Computed values

## YAlO3 in R-3c
DFT-r2SCAN results
computed smallest direct gap: 5.713 eV

## HgZn3S4 in P3m1, (11-20) surface, 3.9 Å film
DFT-PBEsol results
computed smallest direct gap: 2.525 eV

## chalcopyrite silver thiogallate in I4̄2d, #122
PBE+rVV10L results
computed smallest direct gap: 0.990 eV
expt.: band gap = 2.7 eV (77 K, photoluminescence excitation)

## In₅NP₃As (010) surface in Imm2, #44, 8.2 Å thick film
DFT-HSE06 results
computed smallest direct gap: 0.982 eV